According to r2SCAN+rVV10, rhombohedral vanadium disulfide (VS2) (R-3m) (on the lattice of NbS2) has a mean NN distance of 2.390 Å and a mean V-site bond distance (CN = 6) of 2.390 Å. According to DFT-PBEsol, tetragonal Al3W (P4/mmm) has a volume of 15.6 A^3/atom. According to PET-OMat-S (machine-learned potential), tetragonal AuPt2Sc3 (P4/mmm) has a volume of 18.7 A^3/atom. Measurements on LuVO4 (I41/amd) find a volume of 12.80 Å³/atom (298 K, diffraction). According to DFT (r2SCAN), scheelite-type LuVO4 (I41/a) has a volume of 11.3 A^3/atom. At the DFT-PBEsol level, InP (Fm-3m) (on the lattice of ScP) shows a N(E) within ~0.2 eV of EF of 0.449 states/eV per atom and an average electron speed at the Fermi level of 8.198 10⁵ m/s. At the PBEsol+D3(BJ) level, 2H beta-gallium selenide shows a minimum optical phonon frequency ω_min at the Γ point (imaginary modes negative) of 25.65 1/cm. At the DFT-PBEsol level, rhombohedral AlAgF6 (R-3) (remark: doubtful: a missing or small moment may come from starting with too little spin, or none) shows a N(E) within ~0.2 eV of EF of 1.314 states/eV per atom. At the GW (G0W0@HSE06) level, monoclinic InZnAgS3 (Cm) shows a calculated lowest direct bandgap of 1.868 eV. According to r2SCAN+rVV10, rhombohedral Sc2As2STe5 (R3m) (remark: doubtful) has an effective mass of electrons of 0.99 m_0. According to WC, orthorhombic AlIrCuTa (Pmmm) has a N(E) within ~0.2 eV of EF of 0.542 states/eV per atom and an average electron speed at the Fermi level of 5.364 10⁵ m/s. At the DFT (r2SCAN) level, tetragonal Ta2W2Si7Ge (I4mm) shows a volume of 14.1 A^3/atom. At the DFT-PBEsol level, monoclinic In3BNP3 (Cm) shows a Debye temperature ΘD from the average sound velocity of 317.4 K. According to HSE03, Al4PAsSb2 (Amm2) has an effective mass of electrons of 0.21 m_0. According to hybrid DFT (HSE06), Y3ScAu4 (P4/mmm) has a N(E) within ~0.2 eV of EF of 0.496 states/eV per atom. According to DFT (r2SCAN), hexagonal CuRbTe (P-6m2) (on the lattice of KCuTe) has a mean NN distance of 2.908 Å and a mean Rb-site bond distance (CN = 12) of 3.607 Å. At the optPBE-vdW level, monoclinic CrSc2N3 (C2/m) shows a volume of 10.7 A^3/atom.